{"formula": "GaAl2P2Sb", "sg": "I-4m2", "case": "+3% biaxial strain in the (001) plane", "xc": "DFT (PBEsol)", "lowest zone-center optical phonon frequency (negative if imaginary) [cm⁻¹]": 73.75, "direction-averaged lattice contribution to the thermal conductivity at room temperature [W m-1 K-1]": 22.72, "κ_L (⊥ c, 300 K) [W m-1 K-1]": 27.07, "average lattice thermal conductivity of the isotopically pure crystal at room temperature [W m-1 K-1]": 23.30}
{"formula": "rhombohedral V₂O₃", "case": "+0.8% uniaxial deformation along [0001]", "xc": "DFT (PBEsol)", "remark": "doubtful", "lowest zone-center optical phonon frequency (negative if imaginary) [cm⁻¹]": 229.9}
{"formula": "SrCdAsI", "sg": "R-3m", "xc": "r2SCAN+D3(BJ)", "lowest zone-center optical phonon frequency (negative if imaginary) [cm⁻¹]": 28.91}
{"formula": "CaLaIrIn", "sg": "Amm2", "xc": "PET-MAD-S 1.6 (machine-learned potential)", "lowest zone-center optical phonon frequency (negative if imaginary) [cm⁻¹]": 77.62}
{"formula": "C₄F₁₂P₂", "sg": "P-1", "case": "at p = 1.5 GPa", "xc": "PET-MAD-S 1.6+D3(BJ) (machine-learned potential)", "lowest zone-center optical phonon frequency (negative if imaginary) [cm⁻¹]": 26.96}
{"formula": "LiTiIrSn", "sg": "F-43m", "xc": "DFT (PBEsol)", "lowest zone-center optical phonon frequency (negative if imaginary) [cm⁻¹]": 171.9, "average high-frequency dielectric constant": 19.61, "direction-averaged n(0)": 4.429, "extraordinary minus ordinary refractive index": 0.000}
{"formula": "BaIrGe", "sg": "P4/nmm", "case": "(001) in-plane biaxial strain of -3%", "xc": "SevenNet-0 (machine-learned potential)", "lowest zone-center optical phonon frequency (negative if imaginary) [cm⁻¹]": 33.32}
{"formula": "BaAg2GaGe", "sg": "I4mm", "xc": "MACE-MPA-0 (machine-learned potential)", "lowest zone-center optical phonon frequency (negative if imaginary) [cm⁻¹]": 46.53}
{"formula": "ZnY₂F₈", "sg": "C2/m", "xc": "B3LYP", "lowest zone-center optical phonon frequency (negative if imaginary) [cm⁻¹]": 97.97}
{"formula": "rutile VO₂", "sg": "P4₂/mnm", "case": "at p = 5 GPa", "xc": "DFT (PBEsol)", "lowest zone-center optical phonon frequency (negative if imaginary) [cm⁻¹]": -228.7}
{"formula": "Ba₂HfS₂Se₂", "sg": "I4/mmm", "case": "(001) in-plane biaxial strain of -1.2%", "xc": "DFT (r2SCAN)", "lowest zone-center optical phonon frequency (negative if imaginary) [cm⁻¹]": 61.69}
{"formula": "Cd₃Hg₂Se₅", "sg": "I-4m2", "case": "+1% uniaxial deformation along [100]", "xc": "MACE-MPA-0+D3(BJ) (machine-learned potential)", "lowest zone-center optical phonon frequency (negative if imaginary) [cm⁻¹]": 12.69}
{"formula": "NbS₂", "sg": "P6₃/mmc", "xc": "r2SCAN+D3(BJ)", "lowest zone-center optical phonon frequency (negative if imaginary) [cm⁻¹]": 25.33}
{"formula": "FeB-type TiSi", "case": "+2.25% shear, axes [100] and [010]", "xc": "hybrid DFT (HSE06)", "lowest zone-center optical phonon frequency (negative if imaginary) [cm⁻¹]": 176.8}
{"formula": "rhombohedral LaAlO₃", "xc": "DFT (r2SCAN)", "lowest zone-center optical phonon frequency (negative if imaginary) [cm⁻¹]": 33.50, "direction-averaged lattice contribution to the thermal conductivity at room temperature [W m-1 K-1]": 10.46, "κ_L (⊥ c, 300 K) [W m-1 K-1]": 9.750, "κ_ph ∥ c at room temperature [W m-1 K-1]": 11.89, "average lattice thermal conductivity of the isotopically pure crystal at room temperature [W m-1 K-1]": 10.47, "measured": "thermal conductivity 0.32 W/(cm K) (single crystal, substrate at superconducting YBCO bolometer operating temperature), thermal conductivity 9 W/(m K) (295 K)"}
{"formula": "In₃GaSe₂S₂", "sg": "R3m", "case": "at p = 4.5 GPa", "xc": "r2SCAN+D3(BJ)", "lowest zone-center optical phonon frequency (negative if imaginary) [cm⁻¹]": 33.84}
{"formula": "NaAgIn₂S₄", "sg": "I-4", "xc": "DFT (PBEsol)", "lowest zone-center optical phonon frequency (negative if imaginary) [cm⁻¹]": 45.49}
{"formula": "GeSi₄C", "sg": "Cm", "xc": "PET-OMAD-S (machine-learned potential)", "lowest zone-center optical phonon frequency (negative if imaginary) [cm⁻¹]": 119.8}
{"formula": "α-PbO2-type SnO2", "sg": "Pbcn", "xc": "r2SCAN+D3(BJ)-ATM", "lowest zone-center optical phonon frequency (negative if imaginary) [cm⁻¹]": 144.7, "average high-frequency dielectric constant": 4.187, "direction-averaged n(0)": 2.046, "measured": "SnO2 (P42/mnm): refractive index 2 (at 589 nm); SnO2 (rutile, P42/mnm): electronic permittivity 4"}
{"formula": "TaRuCoZn", "sg": "F-43m", "xc": "DFT (LDA)", "lowest zone-center optical phonon frequency (negative if imaginary) [cm⁻¹]": 177.7}
{"formula": "CdZn₃S₃Te", "sg": "P3m1", "xc": "PET-MAD-S 1.6 (machine-learned potential)", "lowest zone-center optical phonon frequency (negative if imaginary) [cm⁻¹]": 40.78}
{"formula": "Pt2CuGe", "sg": "Cmmm", "xc": "DFT (r2SCAN)", "lowest zone-center optical phonon frequency (negative if imaginary) [cm⁻¹]": -68.53}
{"formula": "Zn₂PCl₂", "sg": "C2/m", "xc": "DFT (PBEsol)", "lowest zone-center optical phonon frequency (negative if imaginary) [cm⁻¹]": -64.12, "average high-frequency dielectric constant": 5.633, "direction-averaged n(0)": 2.373}
{"formula": "HfZrCS", "sg": "P-6m2", "xc": "DFT (PBEsol)", "lowest zone-center optical phonon frequency (negative if imaginary) [cm⁻¹]": 87.76, "phonon-limited basal-plane resistivity at room temperature [micro-ohm cm]": 10.90, "c-axis resistivity due to electron-phonon scattering at room temperature [micro-ohm cm]": 20.52, "electron-phonon coupling constant λ": 0.139, "electronic mean free path at room temperature [nm]": 23.48}
{"formula": "BiGaO3", "sg": "Cm", "case": "at 6 GPa", "xc": "DFT (PBEsol)", "lowest zone-center optical phonon frequency (negative if imaginary) [cm⁻¹]": 57.90, "average high-frequency dielectric constant": 5.973, "direction-averaged n(0)": 2.444}
{"formula": "Ta₂CrIr", "sg": "P4/mmm", "case": "at p = 8 GPa", "xc": "HSEsol", "lowest zone-center optical phonon frequency (negative if imaginary) [cm⁻¹]": 118.4}
{"formula": "Cu₃AlNi₂", "sg": "P3m1", "case": "in the unit cell of Ru₃AlNi₂", "xc": "PET-OMat-S (machine-learned potential)", "lowest zone-center optical phonon frequency (negative if imaginary) [cm⁻¹]": 63.16}
{"formula": "Y₂Sc₂Se₃S", "sg": "Pm", "case": "(001) in-plane biaxial strain of -2%", "xc": "PET-OMat-S (machine-learned potential)", "lowest zone-center optical phonon frequency (negative if imaginary) [cm⁻¹]": 96.77}
{"formula": "Al₃N₂As", "sg": "P6₃mc", "xc": "PET-OMAD-S (machine-learned potential)", "lowest zone-center optical phonon frequency (negative if imaginary) [cm⁻¹]": 48.89}
{"formula": "Ti₂V₂W₃", "sg": "R-3m", "xc": "SevenNet-0 (machine-learned potential)", "lowest zone-center optical phonon frequency (negative if imaginary) [cm⁻¹]": 82.50}
{"formula": "LaRu2GeP", "sg": "I4mm", "xc": "PET-OMat-S (machine-learned potential)", "lowest zone-center optical phonon frequency (negative if imaginary) [cm⁻¹]": 105.6}
{"formula": "BaSeI", "sg": "Immm", "case": "in the unit cell of BaTeI", "xc": "DFT (r2SCAN)", "lowest zone-center optical phonon frequency (negative if imaginary) [cm⁻¹]": 40.06}